DFT results

With r2SCAN+rVV10, we obtain for C13H15NO (space group P-1) an average QTAIM charge of C of 0.13 e, an average QTAIM charge of H of 0.06 e, an average QTAIM charge of O of -1.25 e and an average QTAIM charge of N of -1.36 e.
Calculations on GaS (space group R-3m) with GW (G0W0 from r2SCAN) yield a calculated E_g (direct) of 2.96 eV, a quasiparticle renormalization factor Z at the VBM of 0.78, a Z(CBM) of 0.81, a bandgap calculated with spin–orbit coupling (SOC) of 2.87 eV and a calculated lowest direct bandgap including spin-orbit interaction of 2.96 eV. In experiments on GaS (3-layer polytype, R-3m), the band gap is 2.55 eV (film, room-temperature photoluminescence).
With r²SCAN, we obtain for Ga2 Ir1 La1 Ni1 (space group I-4m2) a V_zz at the La nucleus of -12.0 ×10²¹ V/m², an EFG asymmetry parameter η at the La site of 0.00, a modulus of the lanthanum nuclear quadrupole coupling e²Qq/h of 59.8 MHz, a highest La NQR frequency of 12.8 MHz, a V_zz at the Ni nucleus of -2.14 ×10²¹ V/m² and an EFG asymmetry parameter η at the Ni site of 0.00.
Calculations on In2 La1 Se4 Y1 (space group P2/m) with r2SCAN with spin–orbit coupling yield a SOC-induced valence-band spin splitting of 0.00 meV, a k-linear spin-splitting coefficient of the valence band of 0.00 eV Å, a conduction-band spin splitting of 0.00 meV and a linear spin-splitting coefficient of the conduction band of 0.00 eV Å.